First-principles data

Q: What does PET-MAD-S 1.6 (machine-learned potential) give for CdZn2S2Te (Imm2)?
A: The average volume per atom is 24.2 Å³ per atom.

Task: estimate the r2SCAN+D3(BJ) result for In2SSeTe (P21/m).
Answer: average volume per atom 26.9 Å³ per atom

Task: estimate the DFT-PBEsol result for InFe2Nb (Fm-3m).
Answer: lowest q = 0 optical phonon frequency ν_opt (minus sign if imaginary) 190.9 cm⁻¹

Task: estimate the DFT-PBEsol result for In4AlSb3P2 (Cm).
Answer: average volume per atom 29.4 Å³ per atom

Q: What does DFT (LDA) give for Pd8VTi (P4/m)?
A: The magnetization M is 0.00 μ_B/atom.

Task: estimate the PET-OMat-S (machine-learned potential) result for CoRuScP2 (I-4m2).
Answer: formation energy per atom -0.94 eV/atom

Task: estimate the vdW-DF2 result for SrGeS2 (R-3m).
Answer: computed bandgap energy 1.72 eV

Task: estimate the hybrid DFT (HSE06) result for In5AsSb4 (R3m).
Answer: formation energy per atom -0.24 eV/atom

Task: estimate the hybrid DFT (HSE06) result for RbO3Cl (P21/m).
Answer: average volume per atom 20.2 Å³ per atom
When RbO3Cl (R3m) is measured, the volume is 17.51 Å³/atom (diffraction).

Q: What does DFT (LDA) give for Zn3MgSeTe2S (Pm) (remark: doubtful: the gap is so narrow that the bands may be inverted)?
A: The direction-averaged hole mass mh (harmonic mean) is 0.213 m_0.

Q: What does N12 give for SnZn2AuSr (Imm2)?
A: The N(E) within ~0.2 eV of EF is 0.436 states/eV per atom.

Q: What does mBEEF give for ditantalum carbide (R-3m)?
A: The N(E) within ~0.2 eV of EF is 0.578 states/eV per atom and the Fermi velocity averaged over the Fermi surface is 3.953 10⁵ m/s.

Task: estimate the hybrid DFT (HSE06) result for Pb4PtPd3 (Pm).
Answer: computed bandgap energy 0.00 eV

Task: estimate the DFT-PBEsol result for InScYN3 (I4mm).
Answer: direction-averaged hole mass mh (harmonic mean) 0.378 m_0, isotropic shear modulus μ (Hill approximation) 109.7 GPa, polycrystalline Young's modulus (Hill) 273.0 GPa, elastic tensor component C11 345.7 GPa and elastic tensor component C12 74.82 GPa

Q: What does RPA@r2SCAN give for IrNaSe2 (P-3m1)?
A: The formation energy per atom is -0.73 eV/atom.

Task: estimate the revPBE0 result for CuLaO3 (Ama2).
Answer: computed Eg (direct) 3.441 eV, isotropic shear modulus μ (Hill approximation) 56.89 GPa, polycrystalline Young's modulus (Hill) 147.5 GPa, Hill-averaged Poisson ratio 0.296, longitudinal sound speed in the polycrystalline material 5.766 km/s and shear sound speed (polycrystalline) 3.101 km/s

Q: What does PBEsol+U give for VSrF6 (R-3m) ((11-20) biaxial strain, ε = +1%)?
A: The maximum atom-resolved spin moment is 0.971 μ_B.

Q: What does vdW-DF3-opt2 give for CsScS2 (P63/mmc) (-4.5% uniaxial strain along [1-100])?
A: The average volume per atom is 24.6 Å³ per atom.

Q: What does DFT (r2SCAN) give for BaAsF (Cmcm) ((001) biaxial strain, ε = -1%)?
A: The E_strain is 1.672 meV per atom and the mean in-plane stress σ∥ (positive = tensile) is -1.102 GPa.

Task: estimate the DFT (r2SCAN) result for Ga3InBP5 (R3m).
Answer: average volume per atom 19.6 Å³ per atom

Task: estimate the hybrid DFT (HSE06) result for delafossite copper indium oxide (R-3m) (uniaxial [0001] strain of +1%).
Answer: computed bandgap energy 1.62 eV

Task: estimate the hybrid DFT (HSE06) result for W2Ca3O9 (R-3m).
Answer: formation energy per atom -2.61 eV/atom

Task: estimate the SevenNet-0 (machine-learned potential) result for Ga4PAs2Sb (I-4) (uniaxial [110] strain of -2%).
Answer: lowest q = 0 optical phonon frequency ν_opt (minus sign if imaginary) 73.20 cm⁻¹

Q: What does SCAN give for ZnCuNiMg (F-43m) (under 2.5 GPa pressure)?
A: The N(E) within ~0.2 eV of EF is 0.401 states/eV per atom and the Fermi velocity averaged over the Fermi surface is 8.023 10⁵ m/s.

Task: estimate the DFT (LDA) result for YGaSe2 (R-3m).
Answer: average volume per atom 24.2 Å³ per atom

Q: What does hybrid DFT (HSE06) give for Zn2SSe (P-4m2) (under 3 GPa pressure)?
A: The computed Eg (direct) is 2.863 eV.

Task: estimate the r2SCAN+D3(BJ)+SOC result for Mo2Si3C5 (R3m).
Answer: N(E) within ~0.2 eV of EF 0.306 states/eV per atom

Task: estimate the hybrid DFT (HSE06) result for A15 InNb3 ((110) biaxial strain, ε = +1%).
Answer: average volume per atom 18.5 Å³ per atom
In experiments on unstrained InNb3 (Pm-3n), the volume is 18.64 Å³/atom (diffraction).

Q: What does MS1 give for Sb2SSe2 (C2/m)?
A: The computed bandgap energy is 0.59 eV.
Experiment gives Sb2SSe2 (alloy, Pnma) a band gap of 1.25 eV (nanostructure, optical absorption).

Task: estimate the PBEsol+SOC result for Fe2MnSi (Fm-3m) (under biaxial strain of +1.6% in the (110) plane, other dimensions fixed).
Answer: N(E) within ~0.2 eV of EF 1.014 states/eV per atom, maximum atom-resolved spin moment 2.489 μ_B and largest orbital moment magnitude on any atom 0.014 μ_B

Task: estimate the DFT (r2SCAN) result for scheelite-type barium tungsten oxide ((001) biaxial strain, ε = -1%).
Answer: E_strain 1.200 meV per atom and mean in-plane stress σ∥ (positive = tensile) -1.154 GPa

Q: What does MACE-MPA-0 (machine-learned potential) give for CdInYLa (F-43m)?
A: The formation energy per atom is -0.44 eV/atom.